| crystal | space group | case | method | remark | result | expt. |
|---|---|---|---|---|---|---|
| Ti5WGe2Si2 | Cmmm | - | PET-OMat-S (machine-learned potential) | - | atomic volume 15.6 A^3/atom | - |
| NaO2Cl | C2/c | - | HSE06 hybrid DFT | - | a 6.562 Å; b-axis length 6.571 Å; cell length c 6.470 Å; theoretical density 2.411 g/cm^3; nearest-neighbor distance averaged over all atoms 1.775 Å; lattice parameter β (conventional cell) 116.7 degrees | b = 6.442 Å (diffraction, on the paper's own axes), density = 2.5 g/cm³ |
| RhCu<sub>3</sub>Al<sub>6</sub> intermetallic | P3m1 | In substitutional on Al (In<sub>Al</sub>) (site 1 of 6), substitution level 1/18 | HISS | - | mean density of states in a window of roughly ±0.4 eV centred on E<sub>F</sub> 0.147 states/eV per atom | - |
| scandium silver telluride Sc<sub>6</sub>AgTe<sub>2</sub> | P-62m | neutral Ag antisite on the Sc site (Ag<sub>Sc</sub>) (4-fold site), 27-atom supercell, referenced to the pure elements | DFT (PBEsol) | - | ΔE<sub>f</sub> 0.58 eV | - |
| In<sub>2</sub>Al<sub>3</sub>As<sub>2</sub>Sb<sub>3</sub> | Cm | Sn substitutional on As (Sn<sub>As</sub>) (next to 1 Al and 3 In), substitution level 1/6 | LAK | doubtful: it includes the strain energy of another functional's geometry | substitution energy 1.85 eV | - |
| YbH<sub>2</sub>O<sub>2</sub>Cl | P2<sub>1</sub>/m | F substitutional on Cl (F<sub>Cl</sub>), substitution level 1/4 | DFT (PBEsol) | - | substitution energy -1.67 eV | - |
| rubidium potassium nitride RbKN<sub>6</sub> | I422 | - | r2SCAN meta-GGA | - | m<sub>h</sub>* (harmonic average over directions) 1.714 m₀; Hill shear modulus 11.79 GPa; Young's modulus (Voigt–Reuss–Hill average) 30.19 GPa; ΔH<sub>mix</sub> relative to KN<sub>3</sub> (I4/mcm) and RbN<sub>3</sub> (I4/mcm) 5.160 meV per atom; Poisson's ratio (Hill) 0.280; polycrystalline longitudinal sound velocity 3.947 km/s | - |
| lead tin sulfide PbSnS<sub>2</sub> | Pmmn | (010) slab, 5.8 Å slab | HSE06 hybrid DFT | - | electron affinity 2.66 eV | - |
| potassium silver ruthenium fluoride KAgRuF<sub>6</sub> | P312 | neutral He at an interstitial site (He<sub>i</sub>), calculated in a cell of 27 atoms | r²SCANh | doubtful: the cells may differ in a second way, such as a distortion that only some of them made, so their differences needn't come from the stated change | calculated widest gap in the density of states around E<sub>F</sub> 1.735 eV; calculated HOMO-LUMO gap 1.735 eV; largest single-site spin moment (m<sub>max</sub>) 1.646 μ_B | - |
| Ta<sub>2</sub>CSb<sub>2</sub> | R-3m | 2D slab, 1L | r²SCAN+D3(BJ) | - | nearest-neighbor distance averaged over all atoms 2.500 Å; height difference Δz between the highest and lowest atoms 6.910 Å; a 3.229 Å | - |
| titanium trisulphide | P2<sub>1</sub>/m | Pb substitutional on S (Pb<sub>S</sub>) (site 3 of 3), substitution level 1/24 | DFT-LDA | doubtful: the moment doesn't fit the electron count, so bands are partly filled on this k-mesh | net μ<sub>spin</sub> per cell 0.633 μ_B; largest single-site spin moment (m<sub>max</sub>) 0.091 μ_B | - |
| Cs<sub>4</sub>Au<sub>3</sub>Ag intermetallic | Pmm2 | neutral missing Au atom (V<sub>Au</sub>) (site 3 of 3), 32-atom supercell, referenced to the pure elements | N12 | doubtful: it includes the strain energy of another functional's geometry | ΔE<sub>f</sub> 0.43 eV | - |